First-principles data

With LDA, we obtain for NaCl-type LaSe a density of 6.775 g/cm³, a mean distance to the nearest neighbour of 2.989 Å, a lattice constant a of 5.978 Å and a mean distance from the Se site to its 6 nearest neighbours of 2.989 Å. When LaSe (Fm-3m) is measured, a = 6.044 Å (diffraction).
Calculations on LaAu2 in Imma with r2SCAN yield a volume of 24.1 Å³/atom.
Calculations on an ultrathin sheet of CdTeMoO6 (+1% biaxial strain in its plane) with LDA yield an electron effective mass of 1.06 m_e.
Calculations on trigonal ordered Sc0.5Ga0.5N in P3m1 with PBEsol yield a volume of 12.9 Å³/atom.
With PBEsol, we obtain for trigonal TaVCN in P31m a volume of 9.9 Å³/atom.
Calculations on tetragonal HfZr2TiO8 in I-42m with TASK yield an electron effective mass of 3.27 m_e.
Calculations on Cd2SSe in P3m1 with PBEsol yield a calculated band gap of 0.66 eV.
Calculations on L12 LaPb3 in Pm-3m (+2% biaxial strain in the (001) plane) with PBEsol yield a density of states within about 0.2 eV of the Fermi level of 0.651 states/eV per atom and a mean in-plane stress, positive in tension of 1.138 GPa.
With r2SCAN, we obtain for cubic W2Ni in Fm-3m a lattice constant a of 5.740 Å, a density of 14.97 g/cm³ and a mean distance to the nearest neighbour of 2.486 Å.
With r2SCAN, we obtain for tetragonal Ba3Sn2TiO9 in P4/mmm (+0.8% biaxial strain in the (100) plane) an electron effective mass of 0.26 m_e.
Calculations on hexagonal ordered Ge1.5Si1.5N4 in P-6 with PBEsol yield a calculated smallest direct gap of 2.945 eV.
Calculations on Mg3Bi in Pm-3m with LDA (remark: doubtful) yield a transverse speed of sound in a polycrystal of 1.784 km/s and an elastic Debye temperature of 209.5 K.
With PBEsol, we obtain for rhombohedral ordered InP0.5Sb0.5 in R3m (+1.5% shear strain between [1-100] and [11-20]) a calculated band gap of 0.00 eV.
Calculations on BaNi2B2O6 in I4/mcm with PBE+U yield a volume of 14.1 Å³/atom.
Calculations on WSeTe in P63mc (-0.75% biaxial strain in the (0001) plane) with PBE+D3(BJ) yield a lattice constant a of 3.362 Å, a lattice constant c of 13.28 Å, a density of 9.977 g/cm³, a mean distance to the nearest neighbour of 2.598 Å, a shortest distance from W to its first shell of neighbours of 2.540 Å and a longest distance from W to its first shell of neighbours of 2.714 Å.
With PBE+U, we obtain for cubic IrMn3F12 in Im-3m a volume of 16.0 Å³/atom.
Calculations on monoclinic Cs3VGe2O7 in C2/c with r2SCAN yield a magnetic moment of 0.00 μB/atom.
Calculations on cubic IrAl2 in Fm-3m with r2SCAN (remark: without LO-TO splitting) yield a highest zone-center phonon of 324 cm-1.
Calculations on orthorhombic Li2TaNbO6 in Amm2 with PBEsol yield a lattice constant a of 5.628 Å, a lattice constant b of 6.562 Å, a lattice constant c of 7.539 Å, a density of 4.577 g/cm³, a mean distance to the nearest neighbour of 1.897 Å and a shortest distance from Nb to its first shell of neighbours of 1.776 Å.
Calculations on trigonal ZrPtS2Se2 in P3m1 with PBE+D3(BJ) yield a volume of 21.8 Å³/atom.
With PBE, we obtain for monoclinic HfO2 in P21/c a volume of 11.7 Å³/atom. Experimentally, HfO2 (P21/c) has a volume of 11.53 Å³/atom (diffraction).
Calculations on HfZr3O8 in Amm2 with PET-OMAD-S+D3(BJ) (machine-learned potential) yield a volume of 10.8 Å³/atom.
With PBE0@PBE, we obtain for tetragonal ordered Ge2.5Sn0.5N4 in I-4 a calculated smallest direct gap of 3.486 eV.
With PBEsol, we obtain for rhombohedral ZnTlGaO4 in R3m (at 1.5 GPa) a lattice constant a of 3.374 Å, a lattice constant c of 25.90 Å, a density of 7.872 g/cm³, a mean distance to the nearest neighbour of 1.993 Å, a shortest distance from Tl to its first shell of neighbours of 2.252 Å and a longest distance from Tl to its first shell of neighbours of 2.270 Å.
With PBE, we obtain for trigonal PdNiAu2Sn4 in P-3m1 (+2.4% biaxial strain in the (0001) plane, other dimensions held) a density of states within about 0.2 eV of the Fermi level of 0.462 states/eV per atom.
Calculations on orthorhombic Ba2SrTi3O9 in Cmmm (+2% biaxial strain in the (001) plane, other dimensions held) with rigid-ion Morse (force field) yield an energy relative to the unstrained cell of 10.63 meV/atom and a mean in-plane stress, positive in tension of 6.417 GPa.
Calculations on tetragonal SrAgMnAs2 in I-4m2 with PBEsol yield a density of states within about 0.2 eV of the Fermi level of 0.283 states/eV per atom, a spin polarisation near the Fermi level of 51.76 % and a largest spin moment on one atom of 3.559 μB.
Calculations on hexagonal WTaS4 in P-6m2 with PBE+D3(BJ) yield a lowest optical phonon at the zone centre (negative if imaginary) of 25.09 cm⁻¹.
Calculations on rhombohedral CaFe2HfO6 in R32 (at 3 GPa) with SevenNet-0 (machine-learned potential) yield a volume of 11.2 Å³/atom.
Calculations on α-Ca with PBE+D3 (remark: doubtful: the average over energy may be far from the value at the Fermi level itself, and can even change the other way) yield a density of states within about 0.2 eV of the Fermi level of 1.286 states/eV per atom.
With PET-OMat-S+D3(BJ) (machine-learned potential), we obtain for rhombohedral Ga2Al2BP5 in R3m a shear modulus (Hill average) of 52.10 GPa, a Young's modulus (Hill average) of 132.2 GPa, a Poisson's ratio (Hill average) of 0.268, a Vickers hardness (empirical estimate) of 7.867 GPa, a longitudinal speed of sound in a polycrystal of 7.134 km/s and a transverse speed of sound in a polycrystal of 4.014 km/s.
Calculations on Pb3Cd2Se5 in C2/m (+2% biaxial strain in the (001) plane) with r2SCAN yield a volume of 27.6 Å³/atom.